zinc blende InN by PBE => average volume per atom 16.1 Å3/atom; vs lab value: InN (P63mc): volume 15.39 Å³/atom (diffraction)